First-principles data

BiIn (space group F-43m, no. 216), (110) slab, 9.5 Å thick film | optB88-vdW | calculated direct gap Eg,dir 0.228 eV
SnGe4Si (space group P3m1, no. 156), (11-20) slab, 8.3 Å layer with hydrogen surface passivation | rev-vdW-DF2 | E_vac − E_CBM 3.85 eV
In2Sb2S3Te3 (space group Cm, no. 8) | PBE+D3(BJ) | a-axis lattice constant 19.04 angstrom | b-axis lattice constant 4.034 angstrom | c-axis length 7.087 angstrom | ρ_calc 5.845 g/cm^3 | average nearest-neighbor distance 2.716 angstrom | conventional unit-cell parameter β 96.30 °
rock-salt ZrN (space group Fm-3m, no. 225), (110) slab, 6.4 Å thick film | DFT (PBE) | surface formation energy 2.66 J/m²
InSe, tin-on-indium substitution (Sn_In) in a sheet, substituted fraction x = 1/24 | HSE06+D3(BJ) | largest local magnetic moment (spin contribution) 0.119 μ_B
GaAs, lead-on-gallium substitution (Pb_Ga), substituted fraction x = 1/16 | PBE+D3(BJ) (remark: doubtful: it includes the strain energy of another functional's geometry) | substitution energy E_sub 1.81 eV
Al6GaSiAs8 (space group Pmm2, no. 25), long dopant–dopant distance | PET-OMAD-S+D3(BJ) (machine-learned potential) | pair binding energy (negative = bound) 0.484 eV
Al3LuO6 (space group Cm, no. 8) | DFT (PBE) | a-axis lattice constant 12.40 angstrom | b-axis lattice constant 3.103 angstrom | c-axis length 5.874 angstrom
In2SrS4 (space group Cccm, no. 66) | DFT (PBE) | ΔEf -1.04 eV per atom
Zr3Ti2N5 (space group C2/m), (100) surface, 10.6 Å film | DFT (PBE) | surface formation energy 1.68 J/m²
TiZrSi4 (space group Amm2, no. 38), neutral zirconium vacancy (V_Zr), supercell size: 30 atoms | optB88-vdW | DOS within ~0.4 eV of EF 0.280 states/eV per atom
MoN (space group P63/mmc, no. 194) | PET-MAD-S 1.6 (machine-learned potential) | volume 10.0 Å^3/atom; vs measured: MoN (P63mc): volume 10.01 Å³/atom (diffraction)
GaSe, neutral gallium vacancy (V_Ga) in a sheet, supercell size: 36 atoms | DFT (PBEsol) | largest local magnetic moment (spin contribution) 0.017 μ_B
Ga6Te3Se2S, nanosheet | PBE+D3 (remark: doubtful: the cell and its end members may not have kept one structure) | mixing energy relative to isostructural Ga2TeSe and Ga2TeS sheets -1.794 meV/atom
cubic SrTiO3 (space group Pm-3m), La substituting for Sr, 1 in 8 | rSCAN (remark: doubtful: it includes the strain energy of another functional's geometry) | substitution energy E_sub -1.16 eV
Cu2Co (space group Fm-3m, no. 225), (110) slab, 7.8 Å thick film | DFT (PBE) | electron work function 4.54 eV
Ti2RuOs (space group Fm-3m) | DFT (PBE) (remark: doubtful: it includes the strain energy of another functional's geometry) | ΔEf -0.72 eV per atom
Al3NiCoAg (space group P3m1, no. 156), (11-20) slab, 6.3 Å thick film | r2SCAN meta-GGA | calculated VBM–CBM gap 0.00 eV
CdSn2SeTe2 (space group P21/m, no. 11), (010) slab, 8.8 Å thick film | MACE-MPA-0 (machine-learned potential) | surface formation energy 0.11 J/m²
SiGeN2O (space group P21) | r2SCAN meta-GGA | highest zone-center phonon frequency of the computed cell 1011 cm^-1 | Si2N2O–Ge2N2O mixing energy (Cmc21 endmembers as reference) 2.638 meV/atom
NiPdSi2 (space group Pmn21, no. 31), (010) slab, 16.1 Å thick film | vdW-DF | electron work function 4.78 eV
tetragonal HfO2, (100) slab, 3.6 Å thick film | revPBE (remark: doubtful: it includes the strain energy of another functional's geometry) | surface formation energy 0.69 J/m²
Al8TiTa (space group P2/m, no. 10), gallium-on-aluminum substitution (Ga_Al) (site 1 of 4), substituted fraction x = 1/32 | DFT (PBE) | DOS within ~0.4 eV of EF 0.534 states/eV per atom
PbCdNa2 (space group F-43m, no. 216), neutral cadmium vacancy (V_Cd), supercell size: 32 atoms | DFT (PBEsol) | average outward displacement of the defect's nearest neighbors -0.203 angstrom | largest displacement magnitude among host-lattice atoms 0.415 angstrom
NiCo3B2 (space group Cmmm, no. 65), neutral boron vacancy (V_B), supercell size: 36 atoms | DFT (PBEsol) | average outward displacement of the defect's nearest neighbors -0.012 angstrom | largest displacement magnitude among host-lattice atoms 0.037 angstrom
WSSe (space group P-6m2, no. 187), neutral sulfur vacancy (V_S) (site 1 of 2), supercell size: 48 atoms | r²SCAN+D3(BJ) | average outward displacement of the defect's nearest neighbors -0.051 angstrom | largest displacement magnitude among host-lattice atoms 0.054 angstrom
SrN2 (space group I4/mmm), (110) surface, 13.6 Å film | PET-OMAD-S (machine-learned potential) | surface formation energy 0.33 J/m²
SnGeSb4Te8 (space group C2/m), sheet, 1 layer | DFT (PBE) | E_vac − E_VBM 4.52 eV
HgZnSSe (space group P3m1), neutral S vacancy, 36-atom cell | DFT (PBEsol) | average outward displacement of the defect's nearest neighbors -0.054 angstrom | largest displacement magnitude among host-lattice atoms 1.743 angstrom
TiTe2 (space group Fd-3m, no. 227), (001) slab, 5.4 Å thick film | PET-OMat-S (machine-learned potential) | surface formation energy 0.27 J/m²
2H-AgCoO2 (space group P63/mmc) | HSE06 hybrid DFT | calculated VBM–CBM gap 2.61 eV
Ti2SiGe (space group P-6m2, no. 187), (010) slab, 7.0 Å thick film | revPBE | DOS within ~0.2 eV of EF 1.062 states/eV per atom